Simulation summary

PET-OMat-S (machine-learned potential) gives ordered AlP0.25Sb0.75 [R3m, rhombohedral] a mean lattice thermal conductivity at 300 K of 18.05 W/(m K), a lattice thermal conductivity across the c axis at 300 K of 20.22 W/(m K) and a mean lattice thermal conductivity at 300 K with a single isotope of each element of 18.29 W/(m K).
In experiments on unstrained C (Fd-3m), the thermal conductivity is 2400 W/(m K) (single crystal, 295 K) and the thermal conductivity is 2200 W/(m K) (300 K). In experiments on unstrained C (diamond, Fd-3m), the thermal conductivity is 2000 W/(m K) (293 K). PET-OMat-S (machine-learned potential) predicts that diamond (C) (biaxially strained by -0.8% in the (001) plane) has a mean lattice thermal conductivity at 300 K of 2356 W/(m K), a lattice thermal conductivity across the c axis at 300 K of 2357 W/(m K), a lattice thermal conductivity along the c axis at 300 K of 2354 W/(m K) and a mean lattice thermal conductivity at 300 K with a single isotope of each element of 3329 W/(m K).
PET-MAD-S 1.6 (machine-learned potential) gives AlBNP [P3m1, trigonal] (biaxially strained by +0.8% in the (0001) plane) a mean lattice thermal conductivity at 300 K of 176.3 W/(m K), a lattice thermal conductivity across the c axis at 300 K of 202.9 W/(m K), a lattice thermal conductivity along the c axis at 300 K of 123.1 W/(m K) and a mean lattice thermal conductivity at 300 K with a single isotope of each element of 180.6 W/(m K).
PET-OMAD-S (machine-learned potential) predicts that ordered Ga0.5Al0.5N [P3m1, trigonal] (biaxially strained by +2% in the (0001) plane) has a mean lattice thermal conductivity at 300 K of 135.9 W/(m K), a lattice thermal conductivity across the c axis at 300 K of 155.8 W/(m K), a lattice thermal conductivity along the c axis at 300 K of 96.20 W/(m K) and a mean lattice thermal conductivity at 300 K with a single isotope of each element of 142.9 W/(m K).
As measured, PbSe (Fm-3m) has a thermal conductivity of 1.7 W/(m K) (lattice part, approximate). PBEsol predicts that clausthalite (PbSe) has a mean lattice thermal conductivity at 300 K of 1.876 W/(m K) and a mean lattice thermal conductivity at 300 K with a single isotope of each element of 1.886 W/(m K).
PET-MAD-S 1.6 (machine-learned potential) predicts that Al3P2Sb [Imm2] has a mean lattice thermal conductivity at 300 K of 31.22 W/(m K) and a mean lattice thermal conductivity at 300 K with a single isotope of each element of 31.57 W/(m K).
PET-OMat-S (machine-learned potential) predicts that cubic perovskite CsCaF3 [Pm-3m, cubic] (at 2 GPa) has a mean lattice thermal conductivity at 300 K of 2.864 W/(m K) and a mean lattice thermal conductivity at 300 K with a single isotope of each element of 2.878 W/(m K).
In experiments on unstrained AlN (P63mc), the thermal conductivity is 180 W/(m K) (ceramic, sintered) and the thermal conductivity is 285 W/(m K) (300 K). In experiments on unstrained AlN (wurtzite, P63mc), the thermal conductivity is 2.85 W/(cm K) (300 K, highest measured value). PET-OMAD-S (machine-learned potential) gives w-AlN (biaxially strained by +1.2% in the (0001) plane) a mean lattice thermal conductivity at 300 K of 243.1 W/(m K), a lattice thermal conductivity across the c axis at 300 K of 248.5 W/(m K), a lattice thermal conductivity along the c axis at 300 K of 232.2 W/(m K) and a mean lattice thermal conductivity at 300 K with a single isotope of each element of 243.3 W/(m K).
PET-MAD-S 1.6 (machine-learned potential) gives Ga2AlAs3 [I-4m2, tetragonal] (+2.25% uniaxial deformation along [100]) a mean lattice thermal conductivity at 300 K of 31.97 W/(m K), a lattice thermal conductivity across the c axis at 300 K of 36.25 W/(m K), a lattice thermal conductivity along the c axis at 300 K of 23.42 W/(m K) and a mean lattice thermal conductivity at 300 K with a single isotope of each element of 32.54 W/(m K).
In experiments on unstrained BN (cubic, F-43m), the thermal conductivity is 6 W/(cm K) (300 K). PET-OMat-S (machine-learned potential) gives BN [F-43m] (+1.2% uniaxial strain along [110]) a mean lattice thermal conductivity at 300 K of 722.0 W/(m K) and a mean lattice thermal conductivity at 300 K with a single isotope of each element of 1501 W/(m K).
PET-MAD-S 1.6 (machine-learned potential) predicts that cubic Na2S has a mean lattice thermal conductivity at 300 K of 7.354 W/(m K) and a mean lattice thermal conductivity at 300 K with a single isotope of each element of 7.381 W/(m K).
When unstrained SrF2 (Fm-3m) is measured, the thermal conductivity is 9.035 W/(m K) (300 K), the thermal conductivity is 9.9 W/(m K) (295 K) and the thermal conductivity is 8 W/(m K) (single crystal). PET-OMat-S (machine-learned potential) gives cubic SrF2 [Fm-3m, cubic] (biaxially strained by -3.6% in the (001) plane) a mean lattice thermal conductivity at 300 K of 10.18 W/(m K), a lattice thermal conductivity across the c axis at 300 K of 9.748 W/(m K), a lattice thermal conductivity along the c axis at 300 K of 11.03 W/(m K) and a mean lattice thermal conductivity at 300 K with a single isotope of each element of 10.19 W/(m K).